Benchmark for BaMgGe (P4/nmm)

Lattice constant a. Calculations give 4.675 Å with DFT-r2SCAN, 4.633 Å with DFT-PBEsol and 4.689 Å with DFT-PBE. Measurements give 4.64 Å (diffraction).

Volume. Calculations give 29.98 Å³/atom with SevenNet-l3i5 (machine-learned potential), 27.78 Å³/atom with DFT-PBEsol, 29.24 Å³/atom with MACE-MPA-0 (machine-learned potential), 28.31 Å³/atom with r²SCAN+rVV10, 29.16 Å³/atom with DFT-PBE, 28.9 Å³/atom with DFT-HSE06, 28.84 Å³/atom with HSE12, 28.83 Å³/atom with HSE12+SOC, 28.77 Å³/atom with DFT-r2SCAN, 28.93 Å³/atom with optB88-vdW, 28.31 Å³/atom with rev-vdW-DF2, 26.85 Å³/atom with DFT (LDA), 28.01 Å³/atom with AM05 and 29.6 Å³/atom with LAK. Measurements give 28.42 Å³/atom (diffraction).

Density. Calculations give 4.51 g/cm³ with DFT-r2SCAN, 4.58 g/cm³ with r²SCAN+rVV10, 4.45 g/cm³ with DFT-PBE, 4.58 g/cm³ with rev-vdW-DF2 and 4.64 g/cm³ with DFT-PBEsol. In the lab it is 4.56 g/cm³ (anti-PbFCl type, from cell volume, X-ray) and 4.54 g/cm³ (anti-PbFCl type, directly measured density).

Lattice constant c. Calculations give 7.893 Å with DFT-r2SCAN, 7.937 Å with DFT-PBE and 7.812 Å with DFT-PBEsol. Measurements give 7.92 Å (anti-PbFCl type).